DFT results

AgCr2Ni (space group P4/mmm, no. 123) by r2SCAN => Poisson's ratio (Hill average) 0.290
AlAs4GaIn8P6 (space group C2, no. 5) by AK13 => calculated band gap 1.4 eV
HgO6Ta2 (space group P42/mnm, no. 136) by MACE-MPA-0 (machine-learned potential) (remark: without LO-TO splitting) => highest zone-center phonon 865 cm-1
Pd2PtCd2O8 (space group C2/m), on the lattice of Pd2PtZn2O8 by PBEsol => calculated smallest direct gap 1.362 eV
ZnMoO3 (space group R3c) by PBEsol => volume 11 Å³/atom
CoLa3Mg3Pd2 (space group P-62m, no. 189) by PET-OMat-S (machine-learned potential) => shear modulus (Hill average) 15.08 GPa, Young's modulus (Hill average) 41.48 GPa, elastic constant C11 65.51 GPa, elastic constant C12 43.08 GPa, elastic constant C13 54.51 GPa, elastic constant C33 76.06 GPa
Mn3Sn (space group Pm-3n), on the lattice of V3Sn by LDA => magnetic moment 1.2 μB/atom
Cu2IrMn3Si6 (space group C2/m, no. 12) by HSE06 (remark: without LO-TO splitting) => highest zone-center phonon 371 cm-1
Re3Cr2 (space group P4/mmm) by HSE06 (remark: doubtful: it includes the strain energy of another functional's geometry) => formation energy 0.4 eV/atom
Al2Ru (space group I4/mmm, no. 139), +1% uniaxial strain along [110] by r2SCAN => energy relative to the unstrained cell 1.308 meV/atom, uniaxial stress, positive in tension 3.102 GPa
Ru2Al2Co (space group R3m), on the lattice of Ru2Rh2Co by BEEF-vdW => magnetic moment 0.2 μB/atom
C4MoNb3 (space group I4/mmm, no. 139) by PET-MAD-S 1.6 (machine-learned potential) => volume 11 Å³/atom
C7H8N4S (space group P21, no. 4), at 1 GPa by LDA => calculated band gap 2.5 eV
Sr2RhPt3Si4 (space group P-4m2) by HSE06 => bulk modulus 130 GPa
Ca3SnF2 (space group Cmcm), at 1 GPa by r2SCAN (remark: doubtful) => hole mass (harmonic mean over directions) 0.572 m_e
As2CdSi (space group Amm2, no. 38) by PBEsol => density of states within about 0.4 eV of the Fermi level 0.264 states/eV per atom, energy relative to the I-42d order 130.9 meV/atom
C2Ti3 (space group P-3m1, no. 164) by HSEsol+SOC => calculated band gap 0.0 eV
AlGaN4Sc2 (space group I-4, no. 82), -1.5% uniaxial strain along [110] by evGW0@r2SCAN => calculated smallest direct gap 4.248 eV
AgF6Ti (space group P-1, no. 2) by PBEsol => formation energy -2.5 eV/atom
wurtzite ZnO (space group P63mc), +1.5% shear strain between [11-20] and [1-100] by TASK => electron effective mass 0.25 m_e [expt.: unstrained ZnO (P63mc): electron mass 0.26 m_e (average over directions if wurtzite)]
GeIr3Mn2 (space group P-3m1, no. 164), at 6 GPa by r2SCAN => elastic constant C33 468.2 GPa, elastic constant C44 97.01 GPa, largest spin moment on one atom 3.809 μB, Poisson's ratio (Hill average) 0.321, longitudinal speed of sound in a polycrystal 5.219 km/s, transverse speed of sound in a polycrystal 2.681 km/s
MgBAsO5 (space group P3121) by r2SCAN => electron effective mass 0.45 m_e
BSSe (space group P-1, no. 2) by vdW-DF2 => hole mass (harmonic mean over directions) 0.913 m_e, shear modulus (Hill average) 7.07 GPa, Young's modulus (Hill average) 18.10 GPa, Poisson's ratio (Hill average) 0.280
wurtzite SeZn (space group P63mc, no. 186), -2.25% uniaxial strain along [1-100] by evGW0@r2SCAN => calculated smallest direct gap 2.679 eV [expt.: SeZn (P63mc): band gap 2.87 eV (at 15 K, by transmission spectroscopy, on a single crystal)]
As3Ga2K2 (space group P21/c, no. 14), +2.25% uniaxial strain along [100] by PBEsol => lowest optical phonon at the zone centre (negative if imaginary) 27.42 cm⁻¹
C13H10N4Te5 (space group C2, no. 5), +1.5% biaxial strain in the (010) plane by r2SCAN+D3(BJ) => calculated band gap 1.4 eV
CdHgMgTe4Zn (space group Pmm2, no. 25), -2% uniaxial strain along [010] by PBEsol => volume 32 Å³/atom
Ir4NiRu (space group Amm2, no. 38) by SevenNet-l3i5 (machine-learned potential) => shear modulus (Hill average) 87.05 GPa, Young's modulus (Hill average) 238.2 GPa, Poisson's ratio (Hill average) 0.368, longitudinal speed of sound in a polycrystal 4.779 km/s, transverse speed of sound in a polycrystal 2.184 km/s, elastic Debye temperature 303.5 K
AlFeSn (space group I4mm, no. 107), +0.75% biaxial strain in the (001) plane by PBEsol => lattice constant a 3.301 Å, lattice constant c 8.434 Å, density 7.282 g/cm³, mean distance to the nearest neighbour 2.617 Å, shortest distance from Fe to its first shell of neighbours 2.615 Å, longest distance from Fe to its first shell of neighbours 3.301 Å
AuInNi2 (space group Pm-3m, no. 221) by LAK => density of states within about 0.4 eV of the Fermi level 0.570 states/eV per atom
NiPt9Ta2 (space group P4/mmm, no. 123) by HISS => density of states within about 0.4 eV of the Fermi level 0.267 states/eV per atom, spin polarisation near the Fermi level -28.12 %, largest spin moment on one atom 0.992 μB
SrAl6 (space group P4/mmm) by LDA => density of states within about 0.2 eV of the Fermi level 0.330 states/eV per atom